Calculated properties

monoclinic CuF₂ (space group P2₁/c) was studied in PBE+D3 (remark: in its own antiferromagnetic order), where its magnetic moment equals 0.00 μB/atom.

Within r²SCAN0, EuIrGe₃ (space group I4mm) is found to have a magnetic moment of 1.41 μB/atom. Experiment gives it a saturation moment per atom of 1.4 μB (single crystal, in a saturating field, high-field magnetization).

half-Heusler TiNiSb was studied in PBE+U, where its magnetic moment equals 0.00 μB/atom.

Sr₂CuO₂Br₂ (space group I4/mmm) was studied in revPBE (remark: it relaxed far from the starting structure), where its magnetic moment equals 0.00 μB/atom.

uvarovite garnet Ca₃Cr₂Si₃O₁₂ was studied in RPBE (remark: in its own antiferromagnetic order), where its magnetic moment equals 0.00 μB/atom.

CePt (space group Cmcm) was studied in BLYP (remark: in its own antiferromagnetic order), where its magnetic moment equals 0.00 μB/atom.

TaFe2 (space group P63/mmc) was studied in revPBE+D3, where its magnetic moment equals 0.15 μB/atom.

Within vdW-DF-cx, Ni3Sn-type Sc₃In is found to have a magnetic moment of 0.35 μB/atom. When it is measured, the saturation moment per atom is 0.0413 μB.

Within r²SCAN+rVV10, CrAs (space group Pnma) (remark: in its own antiferromagnetic order) is found to have a magnetic moment of 0.00 μB/atom. Experiment gives CrAs (zincblende, F-43m) a saturation moment per atom of 1.5 μB (film, 300 K, epitaxial on GaAs(001), field in plane, SQUID magnetometry).

Within BEEF-vdW, ε-FeSi is found to have a magnetic moment of 0.00 μB/atom. Experimentally, FeSi (phase not stated) has a saturation moment per atom of 0.1 μB (5 K, disordered alloy, per Fe atom, magnetisation measurements).

A15 Cr3Ga (space group Pm-3n) was studied in vdW-DF2, where its magnetic moment equals 0.00 μB/atom.

inverse Heusler Fe₂CoSi (space group F4̄3m) was studied in optB86b-vdW, where its magnetic moment equals 1.23 μB/atom. In experiments on it, the saturation moment per atom is 1.248 μB (inverse Heusler Xa (Hg2CuTi type)).

Within r²SCAN-L, Th₃Si₂ (space group P4/mbm) is found to have a magnetic moment of 0.00 μB/atom.

YGa (space group Cmcm) was studied in LDA, where its magnetic moment equals 0.00 μB/atom.

Within PBEsol, A15 Nb3Al (space group Pm-3n) is found to have a magnetic moment of 0.00 μB/atom.

Within revPBE, CoS₂ (space group Pa3̄) is found to have a magnetic moment of 0.33 μB/atom. Experiment gives it a saturation moment per atom of 0.3 μB (cubic pyrite).

D022 VNi₃ was studied in r²SCAN0, where its magnetic moment equals 0.12 μB/atom.

Within PBE, C15 GdRh₂ is found to have a magnetic moment of 2.33 μB/atom. Experimentally, it has a saturation moment per atom of 2.27 μB (cubic Laves).

LuCo₃B₂ (space group P6/mmm) was studied in r2SCAN, where its magnetic moment equals 0.05 μB/atom.

L12 LuPt3 (space group Pm-3m) was studied in PBE, where its magnetic moment equals 0.00 μB/atom.

Within PBEsol, cubic Laves phase LaRu₂ is found to have a magnetic moment of 0.00 μB/atom.

Within HSEsol, barium hexaferrite (BaFe₁₂O₁₉) is found to have a magnetic moment of 0.62 μB/atom. Experiment gives it a saturation moment per atom of 0.616 μB (M-type magnetoplumbite).

NiO (space group Fm3̄m) was studied in LDA (remark: in its own antiferromagnetic order), where its magnetic moment equals 0.00 μB/atom.

Mo₅Ge₃ (space group P6₃/mcm) was studied in PBE0 (remark: in its own antiferromagnetic order), where its magnetic moment equals 0.00 μB/atom.

Within vdW-DF-cx, K₂Mn(SO₄)₂·2H₂O (space group P1̄) (remark: in its own antiferromagnetic order) is found to have a magnetic moment of 0.00 μB/atom.

Within revPBE+D3, BiMnO3 (space group C2/c) is found to have a magnetic moment of 0.80 μB/atom. Measurements on BiMnO3 (C2/c) find a saturation moment per atom of 0.784 μB (monoclinic distorted perovskite, magnetization).

Within PBE0, Eu₃In₂P₄ (space group Pnnm) is found to have a magnetic moment of 2.33 μB/atom.

MgCr2O4 (space group Cmcm) was studied in r²SCAN+U (remark: in its own antiferromagnetic order), where its magnetic moment equals 0.00 μB/atom.

Cr₂(SO₄)₃ (space group R3̄) was studied in r2SCAN, where its magnetic moment equals 0.35 μB/atom.

Within SCAN, Mn₃Al₂Si₃O₁₂ (space group Ia3̄d) (remark: in its own antiferromagnetic order) is found to have a magnetic moment of 0.00 μB/atom.

Within HSE06, Cu₃CdTi₄O₁₂ (space group Im3̄) (remark: in its own antiferromagnetic order) is found to have a magnetic moment of 0.00 μB/atom.

Within vdW-DF3-opt2, cubic UN is found to have a magnetic moment of 0.63 μB/atom.